First-principles data

We ran LDA on CsCl-type CdLa and found that its volume per atom is 28 Å3/atom. Experiment gives it a volume of 29.66 Å³/atom (diffraction).